{"formula": "Ti3ZrSi3Ge", "sg": "Pm", "xc": "r2SCAN+rVV10", "remark": "doubtful: it includes the strain energy of another functional's geometry", "E_form [eV per atom]": -0.80}
{"formula": "SnBi", "sg": "Fm-3m", "xc": "PET-OMAD-S (machine-learned potential)", "remark": "without LO-TO splitting", "top zone-centre optical mode [cm^-1]": 64}
{"formula": "HfPbGeSiO8", "sg": "P2", "xc": "mBJ", "average electron effective mass [mₑ]": 0.43}
{"formula": "TiZrSi4", "sg": "Amm2", "xc": "DFT-PBEsol", "maximum first-shell bond length around silicon [Å]": 3.077}
{"formula": "tetragonal barium metatitanate", "sg": "P4mm", "case": "+1.5% biaxial strain in the (001) plane", "xc": "rigid-ion Morse (force field)", "remark": "doubtful; without LO-TO splitting", "top zone-centre optical mode [cm^-1]": 644, "experiment": "unstrained BaTiO3 (P4mm): highest zone-centre phonon 515 cm⁻¹ (single crystal, Raman)"}
{"formula": "PbSiO4", "sg": "P21", "xc": "DFT-PBE", "remark": "doubtful", "hole effective mass (harmonic mean over directions) [mₑ]": 6.438}
{"formula": "SbNiO3", "sg": "R3", "xc": "DFT-PBE", "lowest zone-center optical phonon frequency (negative if imaginary) [cm^-1]": 111.7}
{"formula": "TiNb", "sg": "Cmmm", "xc": "DFT-PBEsol", "remark": "without LO-TO splitting", "top zone-centre optical mode [cm^-1]": 176}
{"formula": "SnMn3SeO8", "sg": "Fdd2", "xc": "DFT-r2SCAN", "magnetic moment per atom [Bohr magnetons per atom]": 0.00}
{"formula": "TaHf2TiO8", "sg": "P2", "xc": "SCAN", "calculated band-gap energy [eV]": 0.00}
{"formula": "PdSrBaO3", "sg": "Imm2", "case": "at 3 GPa", "xc": "DFT-PBEsol", "maximum first-shell bond length around barium [Å]": 2.770, "volume strain ε_V [%]": -2.746}
{"formula": "VZrN2", "sg": "Pmmn", "xc": "DFT-PBE", "E_form [eV per atom]": -1.30}
{"formula": "Tl (elemental thallium)", "sg": "P63/mmc", "case": "+1% biaxial strain in the (0001) plane", "xc": "PW91", "remark": "doubtful: the k-mesh, or the interpolation on it, may be too coarse", "cell volume per atom [Å^3/atom]": 31.3, "experiment": "unstrained Tl (P63/mmc): volume 28.04 Å³/atom (5 K, diffraction)"}
{"formula": "La2YAl3O9", "sg": "P-3m1", "case": "-0.8% uniaxial strain along [11-20]", "xc": "DFT-PBE", "calculated E_g^dir [eV]": 3.422}
{"formula": "Ga3PdSr", "sg": "Cmcm", "case": "+3% uniaxial strain along [100], other dimensions held", "xc": "DFT (LDA)", "density of states within about 0.2 eV of the Fermi energy [states/eV per atom]": 0.321}
{"formula": "TiAl2SrO6", "sg": "R32", "case": "at 7.5 GPa", "xc": "GW (G0W0@PBE)", "calculated band-gap energy [eV]": 3.45}
{"formula": "Si5Ge3", "sg": "P-43m", "case": "+2.4% biaxial strain in the (111) plane", "xc": "DFT-PBE", "average electron effective mass [mₑ]": 0.13}
{"formula": "Co4WTi", "sg": "F-43m", "xc": "DFT (LDA)", "density of states within about 0.2 eV of the Fermi energy [states/eV per atom]": 1.788, "largest on-site spin moment [μB]": 0.000}
{"formula": "Hf3SiO8", "sg": "Pmm2", "case": "on the lattice of Hf3TiO8", "xc": "BLYP", "remark": "doubtful", "hole effective mass (harmonic mean over directions) [mₑ]": 1.206}
{"formula": "ScInN2", "sg": "P3m1", "xc": "DFT-PBEsol", "remark": "doubtful", "hole effective mass (harmonic mean over directions) [mₑ]": 0.583}
{"formula": "Hg4Te3Se", "sg": "P-43m", "xc": "Stillinger-Weber (force field)", "cell volume per atom [Å^3/atom]": 32.2}
{"formula": "ReMoSe4", "case": "nanosheet", "xc": "DFT (LDA)", "electron work function [eV]": 4.54}
{"formula": "Ni2Pd", "sg": "P-3m1", "xc": "SevenNet-l3i5 (machine-learned potential)", "bulk modulus K [GPa]": 174}
{"formula": "SnAg", "sg": "R-3m", "xc": "DFT (LDA)", "remark": "doubtful", "⟨v_F⟩ [10⁵ m/s]": 12.81}
{"formula": "InS (indium(II) sulfide)", "case": "nanosheet", "xc": "HSE06@PBE", "E_vac − E_CBM [eV]": 4.15}
{"formula": "β-trisilicon tetranitride", "case": "-1.6% biaxial strain in the (0001) plane", "xc": "DFT-r2SCAN", "cell volume per atom [Å^3/atom]": 10.1, "experiment": "unstrained Si3N4 (P63/m): volume 10.42 Å³/atom (diffraction)"}
{"formula": "clinopyroxene FeCaSi2O6", "case": "-0.75% uniaxial strain along [001]", "xc": "PBEsol+U", "magnetic moment per atom [Bohr magnetons per atom]": 0.40}
{"formula": "Cs2ZnS2", "sg": "Ibam", "xc": "DFT (LDA)", "maximum first-shell bond length around cesium [Å]": 3.890}
{"formula": "CuAlS2 (copper aluminium disulphide)", "sg": "P63/mmc", "case": "on the lattice of CuGaS2", "xc": "DFT-HSE06", "calculated E_g^dir [eV]": 2.751, "experiment": "unstrained CuAlS2 (chalcopyrite, I-42d): band gap 3.49 eV"}
{"formula": "NiRhCo2P2", "sg": "P-62m", "case": "+2% uniaxial strain along [0001]", "xc": "DFT-PBEsol", "remark": "doubtful", "density of states within about 0.4 eV of the Fermi energy [states/eV per atom]": 0.803, "spin polarization near the Fermi level [%]": -48.27}
{"formula": "InNi2La2", "sg": "P4/mbm", "case": "+1.5% shear strain between [110] and [001]", "xc": "MACE-MPA-0 (machine-learned potential)", "ΔE vs. the undeformed cell [meV/atom]": 0.554, "shear stress σ_s [GPa]": 0.519}
{"formula": "ScCsRb2F6", "sg": "I4/m", "xc": "DFT-PBEsol", "calculated band-gap energy [eV]": 6.07}